DFT results

Calculations on a (001) film of Ba2PdGa2 (about 11 Å thick (on the ordered crystal's own axes), with Cd for the outermost Ga) with DFT (PBEsol) yield a calculated band gap of 0.00 eV.
Calculations on MgS2(11-20) surface in No. 166 (7.9 Å thin film) with HSE06@PBE yield a calculated band gap of 2.23 eV.
With HSE06 hybrid DFT, we obtain for SrMgCu2Zn2(11-20) surface in No. 164 (4.3 Å thin film) a calculated band gap of 0.00 eV.
With MVS, we obtain for Nb2MoGa2 in No. 127 a calculated band gap of 0.00 eV.
Calculations on an isolated sheet of TaWSe4 in No. 51 (number of layers: 2) with HISS yield a calculated band gap of 0.00 eV.
Calculations on Ag2HgSnS2Se2 in P1 with HSE06 hybrid DFT yield a calculated band gap of 0.50 eV.
Calculations on YO2 in No. 12 with HISS yield a calculated band gap of 6.56 eV.
With HSE06 hybrid DFT, we obtain for W3MoN4 in No. 31 a calculated band gap of 0.00 eV.
Calculations on an isolated sheet of SnSSe in No. 10 (number of layers: 2) with PBEsol+D3(BJ) yield a calculated band gap of 0.90 eV. As measured, SnSSe (alloy, P-3m1) has a band gap of 1.59 eV (nanostructure, diffuse reflectance).
With r2SCAN meta-GGA, we obtain for AgHS(110) surface in No. 40 (10.8 Å thin film) a calculated band gap of 1.88 eV.
With HSE06 hybrid DFT, we obtain for the (010) surface of MnSbS2Cl in Pnma (7.5 Å film) (remark: not the ground state) a calculated band gap of 2.64 eV.
With HSE06 hybrid DFT, we obtain for TaNbW4 in No. 164 a calculated band gap of 0.00 eV.